Simulation summary

yttrium orthotantalate (YTaO4) in Cmc21 by SevenNet-l3i5 (machine-learned potential) -> volume 13.6 Å³/atom; vs measured: YTaO4 (P2/c): volume 12.21 Å³/atom (diffraction)
TiV2Mn in Fm-3m by MACE-MPA-0 (machine-learned potential) -> volume 13.3 Å³/atom
TiSn3S8 in R-3m, -2% biaxial strain in the (11-20) plane by r²SCAN -> volume 22.2 Å³/atom
NaSrHfNbO6 in F-43m by GGA-PBEsol -> volume 13.0 Å³/atom
PdSn4 in Ccce, +2% [100] uniaxial strain by vdW-DF-C09 -> volume 24.5 Å³/atom; vs measured: unstrained PdSn4 (Ccce): volume 23.55 Å³/atom (diffraction)
Mg2ZnO3 in I4/mmm, (100) biaxial strain, ε = +0.5% by rigid-ion Morse (force field) -> volume 9.4 Å³/atom
NpIn3 in Pm-3m by GGA-PBEsol -> volume 23.6 Å³/atom
Li10SiP2Se12 in P42mc, -0.5% [100] uniaxial strain by PET-OMat-S (machine-learned potential) -> volume 22.7 Å³/atom
Pd2Si5GeP4 in P1, -4.5% uniaxial strain along [010] by CHGNet 0.3.0 (machine-learned potential) -> volume 17.7 Å³/atom
Hf5Ga3 in P63/mcm, (0001) biaxial strain, ε = +1.6% by SevenNet-0 (machine-learned potential) -> volume 19.9 Å³/atom; vs measured: unstrained Hf5Ga3 (P63/mcm): volume 19.48 Å³/atom (diffraction)
Cs2KYBr6 in P4/mmm, P4/mmm ordering, 33% unlike pairs by GGA-PBEsol -> volume 39.8 Å³/atom
wurtzite-derived orthorhombic zinc tin nitride in Pna21 by CHGNet 0.3.0 (machine-learned potential) -> volume 13.9 Å³/atom
LuGaH4F2 in I4/mmm by GGA-PBEsol -> volume 14.5 Å³/atom
L12 Pd3Au in Pm-3m by MACE-MPA-0 (machine-learned potential) -> volume 16.1 Å³/atom
LaY2O4 in Cmcm by HISS -> volume 14.6 Å³/atom
CaYPd2Sn2 in P-3m1 by HSE06 -> volume 22.9 Å³/atom
La2Ir3CuGa4 in P-4m2, (110) biaxial strain, ε = +1% by GGA-PBEsol -> volume 18.5 Å³/atom
hexagonal lanthanum(III) oxide in P-3m1, -1% [11-20] uniaxial strain by PET-OMat-S (machine-learned potential) -> volume 16.6 Å³/atom; vs measured: unstrained La2O3 (Ia-3): volume 18.62 Å³/atom (diffraction)
silicon dioxide (SiO2) in P6222, -0.8% [0001] uniaxial strain by LDA -> volume 13.6 Å³/atom; vs measured: unstrained SiO2 (P6222): volume 13.23 Å³/atom (diffraction)
PuCoC2 in Amm2, (001) biaxial strain, ε = +1.5% by GGA-PBEsol -> volume 11.9 Å³/atom
TiAu3 in Pm-3m by HSE06 -> volume 17.7 Å³/atom
1T-niobium(IV) selenide, -2.4% [11-20] uniaxial strain by rVV10 -> volume 22.3 Å³/atom; vs measured: unstrained NbSe2 (P-6m2): volume 22.24 Å³/atom (diffraction)
InGa2BP4 in Pm by GGA-PBEsol -> volume 19.0 Å³/atom
Sr4GeTeSe4 in I4/m by PET-OMat-S (machine-learned potential) -> volume 31.0 Å³/atom
Sc2Ir3Sn2 in R3m by MACE-MPA-0 (machine-learned potential) -> volume 18.6 Å³/atom
BaHfP2 in P4/nmm by PET-OMat-S (machine-learned potential) -> volume 28.6 Å³/atom
Rb2SrZn2S4 in C2/m by PET-MAD-S 1.6 (machine-learned potential) -> volume 26.7 Å³/atom
Hf2MoCo6Al3 in P4/mmm by MACE-MPA-0 (machine-learned potential) (remark: doubtful: it relaxed to a cell whose proportions differ from the given one's by over 8%) -> volume 13.3 Å³/atom
In7P4As3 in R3m by GGA-PBEsol -> volume 26.6 Å³/atom
C16H12Te2 in P21/c by HSE06+D3 -> volume 12.3 Å³/atom
copper(I) arsenide (Cu3As) in Pm-3m by PET-OMat-S (machine-learned potential) -> volume 23.6 Å³/atom; vs measured: Cu3As (P-3c1): volume 13.48 Å³/atom (diffraction)
ScInSi2O7 in Imma, (001) biaxial strain, ε = -2% by GGA-PBEsol -> volume 9.1 Å³/atom